Computed values

DFT (PBEsol) predicts that CaMgZnAl (F-43m) (at 6 GPa) has a volume of 18.5 Å³/atom. DFT-LDA gives Mg2CoAg (P4/mmm, tetragonal) a density of states within about 0.2 eV of the Fermi level of 0.614 states/eV per atom and a mean Fermi velocity of 3.960 10⁵ m/s. r2SCAN+SOC predicts that Au2AgZn (P4/mmm, tetragonal) (P = 9 GPa) has a volume of 15.5 Å³/atom. DFT (PBEsol) gives scandium vanadate (Cmcm, orthorhombic) (remark: doubtful) a hole mass (harmonic mean over directions) of 1.971 m_e. PET-MAD-S 1.6+D3(BJ) (machine-learned potential) predicts that wurtzite cadmium(II) sulfide ((0001) in-plane biaxial strain of +3%) has a volume of 25.6 Å³/atom. Measurements on unstrained CdS (P63mc) find a volume of 25.12 Å³/atom (diffraction). r2SCAN meta-GGA gives Zr4NiSn (I422, tetragonal) a resistivity times mean free path, ρλ (along c) of 12.26 10⁻¹⁶ Ω m². DFT (PBEsol) gives CdZn4Se4Te (Cm) a computed band gap of 0.81 eV. DFT (PBEsol) predicts that AlGa3S6 (P1, triclinic) has a transverse speed of sound in a polycrystal of 2.704 km/s and an elastic Debye temperature of 320.9 K. DFT (PBEsol) predicts that geikielite (magnesium metatitanate) (R-3, rhombohedral) (-2.4% [1-100] uniaxial strain) has a volume of 10.1 Å³/atom. Experimentally, unstrained MgTiO3 (R-3) has a volume of 10.26 Å³/atom (diffraction). DFT (PBEsol) gives LiLaRhSb (F-43m, cubic) a lowest optical phonon at the zone centre (negative if imaginary) of 99.46 cm⁻¹, a mean lattice thermal conductivity at 300 K of 1.737 W/(m K), a mean lattice thermal conductivity at 300 K with a single isotope of each element of 1.747 W/(m K) and a birefringence (extraordinary less ordinary index) of 0.000. r2SCAN meta-GGA gives TlPbTeCl (R3m, rhombohedral) a lattice constant a of 4.521 Å, a lattice constant c of 23.49 Å, a density of 6.883 g/cm³ and a mean distance to the nearest neighbour of 3.192 Å. r2SCAN meta-GGA gives Cu2Al2SeSTe2 (C2, monoclinic) (+1.5% [010] uniaxial strain) (remark: doubtful) a static dielectric constant of 9.6. M06-SX gives Si2Sb2TeSe5 (P1) (at 2 GPa) a computed band gap of 1.09 eV. AM05 predicts that CsVCl6 (R-3) has a volume of 30.8 Å³/atom. DFT (PBEsol) gives delafossite silver gallium oxide (R-3m, rhombohedral) ((0001) in-plane biaxial strain of -2%) a computed smallest direct gap of 1.787 eV. In experiments on unstrained AgGaO2 (β, Pna21), the band gap is 2.1 eV. SCAN+rVV10 predicts that Mo4GaGe (P4/mmm, tetragonal) (remark: doubtful: it includes the strain energy of another functional's geometry) has a formation energy of -0.08 eV/atom.